Simulation summary

Formula & Space group & Case & measured & Method & E_form [eV per atom] \\
\hline
Ge2SeS & P63mc & - & - & r2SCAN+rVV10 & -0.25 \\
TlFeF4 & P21/m & - & - & r2SCAN+U & -2.44 \\
SiH2Se & I-4 & - & - & r2SCAN+D4 & -0.19 \\
La6N2TeI2 & C2/m & - & - & r2SCAN+rVV10 & -1.37 \\
orthorhombic Sc(SO4)Cl & Pnma & - & - & r2SCAN+rVV10 & -2.32 \\
orthorhombic silver tantalate & Cmcm & - & - & r2SCAN & -2.23 \\
rhombohedral Li7PaO6 & R3 & no spin & - & r2SCAN & -2.49 \\
orthorhombic lithium iron(III) oxide & Pmmn & - & LiFeO2 (alloy, Fm-3m): formation enthalpy -750.7 kJ/mol (solution calorimetry) & r2SCAN+U & -1.93 \\
RbNa3Pt2C4 & C2 & - & - & r2SCAN+rVV10 & -0.03 \\
Tl2HfO2F2 & P-3m1 & - & - & HSE06 & -2.29 \\
monoclinic cobalt tetrafluoride (CoF4) & P2/c & - & - & r2SCAN+U & -1.67 \\
tetragonal SrMgSnS4 & I-4 & - & - & r2SCAN & -1.36 \\
tetragonal AlHfTaO6 & P4_2nm & - & - & PBE & -3.05 \\
hexagonal NpRhSn & P-62m & - & - & PBE & -0.41 \\
PBr2Cl & P-1 & - & - & r2SCAN+D4 & -0.55 \\
monoclinic CsAu2F7 & C2/c & - & - & r2SCAN & -1.65 \\